{"compound": "rhombohedral TaNb2WS8", "space_group": "#160", "system": "Cl replacing S (site 5 of 8), 1 of 24 replaced", "method": "optB88-vdW", "remark": "doubtful: it includes the strain energy of another functional's geometry", "substitution energy [eV]": -0.61}
{"compound": "triclinic Li3IrO4", "space_group": "#2", "method": "N12-SX", "calculated gap between filled and empty levels [eV]": 1.990, "largest spin moment on one atom [μB]": 1.208}
{"compound": "triclinic CuTa2O6", "space_group": "#2", "system": "Hf replacing Ta, 1 of 8 replaced", "method": "PBEsol+DMFT", "remark": "not the ground state", "largest lasting moment of a d shell in the paramagnet [μB]": 0.849, "largest instantaneous moment of a d shell [μB]": 0.944}
{"compound": "WMoS2Se2", "space_group": "Pmc21", "system": "sheet, 2 layers", "method": "HSE12", "calculated band gap [eV]": 1.97, "measured": "WMoS2Se2 (alloy, P63/mmc): optical gap 1.74 eV (nanostructure, UV-Vis absorbance)"}